First-principles data

compound & space group & functional & result & lab value \\
\hline
orthorhombic Sr2CaBr6 & Pnnm & DFT (r2SCAN) & V/N 36 Å3/atom & - \\
MgCu2-type BaPd2 & - & DFT (PBE) & magnetization M 0.0 μB per atom & - \\
chalcopyrite GaAlAs2 & I-42d & hybrid DFT (HSE06) & theoretical smallest direct band-gap energy E_g,dir 2.09 eV; ρ 4.46 g/cm³; signed distance to the hull of all other phases (positive above) 3 meV/atom & - \\
fluorite-type mercury(II) fluoride & - & DFT (PBE) & theoretical smallest direct band-gap energy E_g,dir 0.93 eV & - \\
trigonal La2BeSi3O10 & P3_2 & DFT (r2SCAN) & formation energy per atom -3.3 eV per atom & - \\
Hg4OF6 & P63mc & DFT (r2SCAN) & formation energy per atom -1.4 eV per atom & - \\
triclinic LiMoO2 & P-1 & HSEsol & V/N 9 Å3/atom & - \\
cubic HeZnTe & F-43m & HSEsol & theoretical band gap 2.5 eV & - \\
AuCu3-type YPt3 & - & DFT (PBE) & modulus of rigidity 71.2 GPa; E 188 GPa & - \\
orthorhombic nitrogen oxychloride & Pnma & hybrid DFT (HSE06) & theoretical smallest direct band-gap energy E_g,dir 3.32 eV & - \\
CsCl-type PdCu & - & DFT (r2SCAN) & V/N 13 Å3/atom & volume = 13.34 Å³/atom (diffraction) \\
orthorhombic Mn2Ir & Pnma & DFT (r2SCAN) & largest atom-resolved magnetic moment 3.68 μ_B; magnetisation μ_0M 0.00 T; magnitude of the spin polarisation P at the Fermi energy 0.0 %; FM stabilisation energy against the most favourable competing order -348 meV per magnetic atom & - \\
orthorhombic NaAuTl & Cmcm & PBE0 & formation energy per atom -0.2 eV per atom & - \\
orthorhombic EuHfO3 & - & r²SCAN+U, with Eu²⁺ and U = 5 eV & lowest empty 4f level in r2SCAN+U 13.1 eV; energy position of the topmost occupied 4f state from r²SCAN+U 2.3 eV & - \\
NaBaH3 & I4/mcm & hybrid DFT (HSE06) & theoretical smallest direct band-gap energy E_g,dir 3.29 eV & - \\
monoclinic NaMoF4 & C2/c & hybrid DFT (HSE06) & V/N 14 Å3/atom & - \\
triclinic Gd2Hf3O9 & P1 & DFT (PBE) & magnetization M 0.0 μB per atom & - \\
Ba2InTaO6 & Fm-3m & DFT (r2SCAN) & magnetization M 0.0 μB per atom & - \\
monoclinic FrCuF3 & C2/c & DFT (r2SCAN) & V/N 19 Å3/atom & - \\
Ba3CuPdO5 & Cmmm & DFT (r2SCAN) & magnetization M 0.0 μB per atom & - \\
TaO & Fm-3m & DFT (r2SCAN) & ρ 14.70 g/cm³; signed distance to the hull of all other phases (positive above) 1219 meV/atom; cohesive energy E_c 6.36 eV per atom; total density of states (TDOS) at E_F 0.61 per eV per atom & - \\
Cs2HgSiF6 & Fm-3m & DFT (r2SCAN) & V/N 20 Å3/atom & - \\
tetragonal TlMoF4 & P4/mmm & r²SCAN+U & V/N 19 Å3/atom & - \\
hexagonal Ti2Ni3Si & P6_3/mmc & DFT (r2SCAN) & largest atom-resolved magnetic moment 0.57 μ_B; magnetisation μ_0M 0.26 T; magnitude of the spin polarisation P at the Fermi energy 42 % & - \\